Calculated properties

* Li3BiS3 (R3c), at 15 GPa: r2SCAN average volume per atom 15.0 Å^3/atom
* trigonal Ni2NBr (P3m1, no. 156): revPBE average volume per atom 15.0 Å^3/atom
* orthorhombic Fe6CoNi (Amm2, no. 38), -0.5% biaxial strain in the (001) plane: PET-OMat-S (machine-learned potential) average volume per atom 11.4 Å^3/atom
* orthorhombic MnPBr (Pca2_1, no. 29), no spin: LDA (remark: doubtful) electronic density of states near the Fermi level (within about 0.4 eV) 1.230 states/eV per atom
* LiNbO2 (P63/mmc), -3.6% uniaxial strain along [0001]: PBEsol effective mass of electrons 1.46 m_e
* GeSi5N8 (Pm), +3% uniaxial strain along [010], other dimensions held: GFN1-xTB (tight binding) (remark: without LO-TO splitting) ω_max(Γ) 830 1/cm
* cubic cuprous chloride (CuCl) (F-43m, no. 216), on the lattice of CuBr: PBE+U incompressibility 17 GPa; vs observed: unstrained CuCl (sphalerite, F-43m): bulk modulus 39.3 GPa
* monoclinic ordered Sn0.5Si0.5O2 (Cc, no. 9): PBEsol average volume per atom 16.6 Å^3/atom
* tetragonal LiYO2 (I41/amd): MACE-MPA-0+D3(BJ) (machine-learned potential) single-crystal elastic constant C11 33.14 GPa, single-crystal elastic constant C12 339.7 GPa, single-crystal elastic constant C13 57.43 GPa, single-crystal elastic constant C33 60.81 GPa, single-crystal elastic constant C44 64.06 GPa
* MnFe (Pm-3m): PET-OMat-S (machine-learned potential) average volume per atom 11.1 Å^3/atom
* fluorite-type Al2Cu, -1.5% biaxial strain in the (001) plane: EAM (force field) average volume per atom 14.9 Å^3/atom; vs observed: unstrained Al2Cu (I4/mcm): volume 14.96 Å³/atom (diffraction)
* cubic potassium bromide (KBr) (Pm-3m, no. 221): LDA average volume per atom 28.1 Å^3/atom; vs observed: KBr (Fm-3m): volume 35.94 Å³/atom (diffraction)
* chalcopyrite silver indium diselenide, at 6 GPa: PBE average volume per atom 26.0 Å^3/atom; vs observed: AgInSe2 (I-42d) at ambient pressure: volume 27.00 Å³/atom (diffraction)
* rhombohedral PbCdSe2 (R-3m, no. 166): PBE (remark: doubtful) static relative permittivity 96.6
* Li2ScTa (Pmm2), -0.75% uniaxial strain along [100]: PBE (remark: doubtful: the average over energy may be far from the value at the Fermi level itself, and can even change the other way) electronic density of states near the Fermi level (within about 0.2 eV) 0.740 states/eV per atom
* tetragonal CoFe2Ni (P4mm, no. 99): MEAM (force field) incompressibility 188 GPa